DFT results

Gd2CuSb4 [P-4m2] | r2SCAN+rVV10 | cell volume per atom: 25.3 Å³ per atom
rubidium hexaiodoplatinate(IV) [P4/mnc] | r2SCAN+rVV10 | cell volume per atom: 38.5 Å³ per atom [experimental value: Rb2PtI6 (Fm-3m): volume = 39.20 Å³/atom (diffraction)]
Y3Ag3Sn2Se8 [R-3m], compare: mixture | PBEsol | volume calculated with the PBEsol functional: 23.86 Å³ per atom | formation energy calculated with the PBEsol functional: -0.973 eV per atom
Ti2InB [P63/mmc] | r2SCAN | ΔEf: -0.45 eV per atom
PaPt2Sn2 [P2_1/m] | r2SCAN | max. atomic moment: 0.99 μB | saturation magnetic polarisation Js: 0.00 T | absolute spin polarisation at the Fermi level: 0.0 % | energy advantage of parallel spin alignment over the best alternative arrangement: -13 meV per magnetic atom
Na2AlBO4 [Pc] | r2SCAN | mass density: 2.95 g/cm³ | decomposition energy (negative if stable): 50 meV atom⁻¹ | cohesive energy (E_coh): 5.49 eV per atom
K2Mg4Cd13 [R3m] | r2SCAN | mass density: 5.95 g/cm³ | decomposition energy (negative if stable): 25 meV atom⁻¹ | cohesive energy (E_coh): 1.27 eV per atom | D(EF): 0.39 per eV per atom
Heusler Li2CaSn | HSE06 | magnetization M: 0.00 Bohr magnetons per atom
FeNiPt [Imm2] | r2SCAN | cell volume per atom: 12.8 Å³ per atom
K2Fe4UO10 [R3] | r2SCAN+U | mass density: 5.30 g/cm³ | decomposition energy (negative if stable): 90 meV atom⁻¹
lithium niobite [P6_3/mmc] | HSE06 | cell volume per atom: 9.4 Å³ per atom [experimental value: volume = 9.66 Å³/atom (diffraction)]
BaLu3ZrN5 [P21/m] | r2SCAN | incompressibility: 160 GPa
Tl2TeSe4 [Pmn2_1] | r2SCAN+rVV10 | magnetization M: 0.00 Bohr magnetons per atom
LaPt2Al [P6_3/mmc] | r2SCAN | mass density: 11.07 g/cm³ | decomposition energy (negative if stable): 35 meV atom⁻¹ | cohesive energy (E_coh): 5.92 eV per atom | D(EF): 0.47 per eV per atom
LiMo2S4F [R3m] | r2SCAN+rVV10 | mass density: 4.47 g/cm³ | decomposition energy (negative if stable): 30 meV atom⁻¹ | cohesive energy (E_coh): 4.87 eV per atom
GdMn3B2 [P6/mmm] | r2SCAN | mass density: 7.62 g/cm³ | cohesive energy (E_coh): 4.65 eV per atom | D(EF): 0.73 per eV per atom